Simulation summary

We ran PBEsol on a two-dimensional structure of MoSeTe and found that its calculated E_gap is 0.20 eV.
We ran PBE on NbO4W (space group Cmmm, #65) (on the lattice of WVO4) and found that its calculated E_gap is 0.00 eV.
We ran GLLB-SC on CuP2 (space group P21/c) (+1% biaxial strain in the (010) plane) and found that its calculated E_gap is 1.47 eV. When unstrained CuP2 (P21/c) is measured, the band gap is 1.55 eV (optical absorption edge at room temperature).
We ran PBEsol on LaNO2Ti (space group I2_12_12_1, #24) and found that its calculated E_gap is 1.30 eV.